Task: estimate the hybrid DFT (HSE06) result for LuCuO2 (R-3m, no. 166).
Answer: theoretical bandgap energy 3.85 eV

Q: What does RPBE give for the (11-21) surface of ErIrSn (P-62m)?
A: The adsorption energy of atomic hydrogen at the GGA-RPBE level is -0.539 eV, the RPBE adsorption energy of CO is -1.70 eV and the ΔE(*H) − ΔE(*CO) (GGA-RPBE) is 1.16 eV.

Experimentally, Cu3NbS4 (P-43m) has a volume of 20.80 Å³/atom (294 K, diffraction).
Task: estimate the DFT (r2SCAN) result for sulvanite Cu3NbS4.
Answer: volume 20.6 Å³/atom

Q: What does DFT (r2SCAN) give for a neutral N vacancy in NaCa3VN4 (P-1) (N-rich)?
A: The E_form is 3.34 eV.

Task: estimate the DD-r2SCANH with spin-orbit coupling result for ZrNF (Pmmn, no. 59).
Answer: theoretical bandgap energy 3.59 eV

Q: What does DFT (r2SCAN) give for NaCaRuGe2 (C2/m, no. 12)?
A: The mass per unit volume is 4.86 g/cm^3, the energy above the lowest-energy combination of other phases is 71 meV/atom, the cohesion energy is 3.85 eV/atom and the density of states at the Fermi level is 0.47 per eV per atom.

Task: estimate the a hydrogen-like model (on r2SCAN+rVV10's band mass) result for a fluorine interstitial in AgIn3As2Te2 (P-4m2, no. 115) (remark: a hydrogen-like estimate).
Answer: acceptor ionization energy 0.04 eV and deepest defect energy level (above the VBM or below the CBM, whichever is closer) 0.04 eV

Task: estimate the r2SCAN+rVV10 result for BaCa2Cl6 (P-31m, no. 162).
Answer: shear modulus G 9 GPa and E 25 GPa

Task: estimate the DFT (r2SCAN) result for the (01-12) surface of CaMo6S8 (R-3).
Answer: surface energy per unit area 0.62 J/m^2

Task: estimate the DFT (r2SCAN) result for Hf6CoGa2 (P-62m, no. 189) (remark: the magnetic order is undecided).
Answer: maximum magnetic moment on an individual atom 0.08 Bohr magnetons and magnitude of the spin polarization at the Fermi level 13 %

Q: What does the study of adsorption in HSE06 (starting from r2SCAN's structures) give for the (130) surface of Hf3AlN (Cmcm)?
A: The HSE06-calculated hydrogen adsorption energy ΔE_H is -1.33 eV.

Q: What does DFT (r2SCAN) give for the CaSc2S4(001) surface (Pnma, no. 62)?
A: The surface energy per unit area is 0.72 J/m^2.